Computed values

When Ag3AsS4 (Pmn21) at ambient pressure is measured, the volume is 22.33 Å³/atom (diffraction). Within HSE06 hybrid DFT, silver tetrathioarsenate (Ag3AsS4) (No. 31) (at 1 GPa) is found to have a volume of 23 Å³/atom.